Simulation summary

RuWSi (#216)
functional: PET-OMat-S (machine-learned potential)
bulk modulus: 237 GPa

rock-salt LiI
functional: PBE0
calculated band gap: 6.02 eV
experiment: band gap 6.4 eV

wurtzite GaSb
functional: DFT-PBEsol
volume: 28.6 Å³ per atom

Zn2MgSSe2 (#119)
functional: DFT-PBE
bulk modulus: 56 GPa

C15 Laves phase Pt2Ba
functional: DFT (LDA)
volume: 20.1 Å³ per atom

3C-SiC, biaxially strained by +1.5% in the (110) plane
functional: DFT-PBEsol
calculated band gap: 1.12 eV
experiment: unstrained SiC (3C, F-43m): band gap 2.2 eV (bulk)

CuRuMo2 (#99)
functional: DFT-PBEsol
calculated band gap: 0.00 eV

TaTiAl6 (Cmmm)
functional: EAM (force field)
transverse speed of sound in a polycrystal: 2.087 km/s
elastic Debye temperature: 274.7 K

Mg2SiO4 (Fd-3m)
functional: DFT-PBE
calculated band gap: 4.52 eV
experiment: Mg2SiO4 (forsterite, Pnma): band gap 7.8 eV

B2 AlRh (#221)
functional: DFT-PBE
shear modulus (Hill average): 90.85 GPa
Young's modulus (Hill average): 236.0 GPa
elastic constant C11: 288.1 GPa
elastic constant C12: 149.5 GPa
elastic constant C44: 108.9 GPa
Poisson's ratio (Hill average): 0.299

NaAlSi (P4/nmm), -1% biaxial strain in the (001) plane
functional: DFT-PBEsol
remark: doubtful
resistivity at 300 K: 107.3 μΩ cm
experiment: unstrained NaAlSi (tetragonal anti-PbFCl type, P4/nmm): resistivity 1660 μΩ cm (in the basal plane, 300 K, electrical transport)

L12 LuPt3 (#221)
functional: DFT (r2SCAN)
density of states within about 0.2 eV of the Fermi level: 0.671 states/eV per atom
mean Fermi velocity: 4.153 10⁵ m/s